Simulation summary

the ruthenium silicide Ru3Si [Fm-3m, No. 225] (with the lattice vectors of Fe3Si) was studied in GGA-PBEsol (remark: without LO-TO splitting), where its highest phonon wavenumber at q = 0 (without LO–TO splitting) equals 411 cm⁻¹.
the yttrium scandium indium nitride YSc2InN4 [Cmmm, No. 65] (ε_biax = +1% in the (001) plane) was studied in r²SCAN (remark: without LO-TO splitting), where its highest phonon wavenumber at q = 0 (without LO–TO splitting) equals 623 cm⁻¹.
Within SG4, β-PbO2 [P42/mnm, No. 136] (ε_biax = +1% in the (110) plane) (remark: without LO-TO splitting) is found to have a highest phonon wavenumber at q = 0 (without LO–TO splitting) of 598 cm⁻¹. In the lab, unstrained PbO2 (P42/mnm) shows a highest zone-centre phonon of 653 cm⁻¹ (Raman).
Within PET-OMat-S (machine-learned potential), CaNi2SiAs [I4mm, No. 107] (remark: without LO-TO splitting) is found to have a highest phonon wavenumber at q = 0 (without LO–TO splitting) of 339 cm⁻¹.
NbMo2Al9 [Fmmm] was studied in GGA-PBEsol (remark: without LO-TO splitting), where its highest phonon wavenumber at q = 0 (without LO–TO splitting) equals 403 cm⁻¹.
alpha-GeSe ([010] axis strained uniaxially by +0.5%) was studied in rVV10 (remark: without LO-TO splitting), where its highest phonon wavenumber at q = 0 (without LO–TO splitting) equals 208 cm⁻¹. As measured, unstrained GeSe (gamma, hexagonal layered, P63mc) has a highest zone-centre phonon of 269 cm⁻¹ (Raman spectroscopy).
Within GGA-PBEsol, CuInSiS4 [I-4, No. 82] (remark: without LO-TO splitting) is found to have a highest phonon wavenumber at q = 0 (without LO–TO splitting) of 515 cm⁻¹.
the zinc oxide ZnO ((10-10) in-plane biaxial strain of +2.4%, no out-of-plane cell relaxation) was studied in HSE (remark: without LO-TO splitting), where its highest phonon wavenumber at q = 0 (without LO–TO splitting) equals 518 cm⁻¹. In the lab, unstrained ZnO (P63mc) shows a highest zone-centre phonon of 551.7 cm⁻¹ (single crystal, 10 K, inelastic neutron scattering).
intermetallic TiWAl [I4mm, No. 107] was studied in SevenNet-l3i5 (machine-learned potential) (remark: doubtful: it relaxed to a cell whose proportions differ from the given one's by over 8%; without LO-TO splitting), where its highest phonon wavenumber at q = 0 (without LO–TO splitting) equals 302 cm⁻¹.
the potassium lithium zinc oxide KLiZn3O4 [Cm, No. 8] was studied in r²SCAN (remark: without LO-TO splitting), where its highest phonon wavenumber at q = 0 (without LO–TO splitting) equals 649 cm⁻¹.
Within HSE, the titanium zirconium tin phosphide TiZrSn2P2 [P4mm, No. 99] (remark: without LO-TO splitting) is found to have a highest phonon wavenumber at q = 0 (without LO–TO splitting) of 321 cm⁻¹.
Cd6SeTe5 [P-4m2, No. 115] was studied in r²SCAN (remark: without LO-TO splitting), where its highest phonon wavenumber at q = 0 (without LO–TO splitting) equals 171 cm⁻¹.
Within GGA-PBEsol, 2H-BaNiO3 [P63/mmc, No. 194] ((10-10) in-plane biaxial strain of +1.5%, no out-of-plane cell relaxation) (remark: without LO-TO splitting) is found to have a highest phonon wavenumber at q = 0 (without LO–TO splitting) of 623 cm⁻¹.
Within GGA-PBEsol, intermetallic Y3Zn2Ga [P-3m1, No. 164] (remark: without LO-TO splitting) is found to have a highest phonon wavenumber at q = 0 (without LO–TO splitting) of 174 cm⁻¹.
Within HSE, AlB2-type HfB2 [P6/mmm, No. 191] ([11-20] axis strained uniaxially by -3%) (remark: without LO-TO splitting) is found to have a highest phonon wavenumber at q = 0 (without LO–TO splitting) of 917 cm⁻¹.
Within MACE-MPA-0 (machine-learned potential), Ti4V2CN [P-3m1] (remark: without LO-TO splitting) is found to have a highest phonon wavenumber at q = 0 (without LO–TO splitting) of 594 cm⁻¹.
Within EAM (force field), D022 TaAl3 [I4/mmm] (+1% biaxial strain in the (001) plane) (remark: without LO-TO splitting) is found to have a highest phonon wavenumber at q = 0 (without LO–TO splitting) of 270 cm⁻¹.
Au2ZnSiSe2S2 [C2] was studied in MACE-MPA-0 (machine-learned potential) (remark: doubtful: it relaxed to a cell whose proportions differ from the given one's by over 8%; without LO-TO splitting), where its highest phonon wavenumber at q = 0 (without LO–TO splitting) equals 462 cm⁻¹.
Ti7Ge [Pm-3] (on the lattice of V7Ge) was studied in PET-OMat-S (machine-learned potential) (remark: without LO-TO splitting), where its highest phonon wavenumber at q = 0 (without LO–TO splitting) equals 335 cm⁻¹.
Within PET-OMAD-S+D3(BJ) (machine-learned potential), reidite (ZrSiO4) [I41/a] (+0.8% biaxial strain in the (001) plane) (remark: without LO-TO splitting) is found to have a highest phonon wavenumber at q = 0 (without LO–TO splitting) of 868 cm⁻¹. Experimentally, unstrained ZrSiO4 (I41/a) has a highest zone-centre phonon of 887 cm⁻¹ (298 K, Raman).
Rb2TeS2 [Cmc21, No. 36] was studied in HISS (remark: without LO-TO splitting), where its highest phonon wavenumber at q = 0 (without LO–TO splitting) equals 375 cm⁻¹.
Within r²SCAN, the lead cadmium selenide PbCd4Se5 [Imm2, No. 44] (remark: without LO-TO splitting) is found to have a highest phonon wavenumber at q = 0 (without LO–TO splitting) of 186 cm⁻¹.
GeSi3C6 [Cm, No. 8] (at 15 GPa) was studied in PET-OMAD-S (machine-learned potential) (remark: without LO-TO splitting), where its highest phonon wavenumber at q = 0 (without LO–TO splitting) equals 1104 cm⁻¹.
Within r²SCAN, ZnAlNO [Pca21, No. 29] (remark: without LO-TO splitting) is found to have a highest phonon wavenumber at q = 0 (without LO–TO splitting) of 763 cm⁻¹.